Simulation summary

evGW0 run on Cs3Sb2I9 in P-3m1, on the r2SCAN+rVV10 structure finished: computed minimum direct energy gap = 2.53 eV
rev-vdW-DF2 run on monoclinic TaNi3 finished: ΔE_f = -0.4 eV per atom
PBE+D3 run on antifluorite Rb2S in Fm-3m finished: ΔE_f = -1.1 eV per atom [observed: formation enthalpy = -360.7 kJ/mol]
r²SCANh run on gamma-CuBr finished: bulk modulus K = 48 GPa [observed: bulk modulus = 38.7 GPa]
PBE0 run on Be3Mn4Si3O12S in P-43n finished: ΔE_f = -2.6 eV per atom
RPBE run on fluorite-type HgF2 finished: lattice parameter a = 5.741 Å [observed: a = 5.55 Å (fluorite type (C1))]
r²SCAN run on NdFeO3 in Pnma finished: lattice parameter a = 5.616 Å, b-axis length = 7.763 Å, lattice constant c = 5.445 Å [observed: a = 3.87 Å (perovskite, cubic or pseudocubic cell, on the paper's own axes)]
B3LYP run on zircon-type LuVO4 finished: computed minimum direct energy gap = 4.78 eV [observed: band gap = 3.8 eV (single crystal)]
rVV10 run on orthorhombic Cr7C3 finished: atomic volume = 10 Å³ per atom [observed: volume = 9.63 Å³/atom (diffraction)]
HSE06+D3 run on SrSn2Se4 in Fdd2 (remark: it relaxed far from the starting structure) finished: computed E_g = 1.8 eV
PBE+D3 run on benitoite (BaTiSi3O9) finished: computed minimum direct energy gap = 3.27 eV
r²SCAN run on La3Si2 in P4/mbm finished: lattice parameter a = 7.954 Å, lattice constant c = 4.471 Å [observed: a = 7.87, c = 4.5 Å]
GGA-PBE run on BaNd2ZnO5 in I4/mcm (remark: 4f levels left out) finished: computed minimum direct energy gap = 3.24 eV
r²SCAN+D4 run on AuBe5-type ZrNi5 finished: longitudinal sound velocity = 6.14 km/s, shear sound velocity = 3.37 km/s, Debye temperature (Θ_D) = 486 K [observed: Debye temperature = 485 K (AuBe5 type)]
DD-r²SCANH with spin-orbit coupling run on SrSeO4 in P2_1/c, on the r2SCAN structure finished: computed minimum direct energy gap = 8.18 eV
r²SCAN+D4 run on rocksalt KBr finished: ΔE_f = -2.0 eV per atom [observed: formation enthalpy = -393.8 kJ/mol (single crystal, 298.15 K, solution calorimetry)]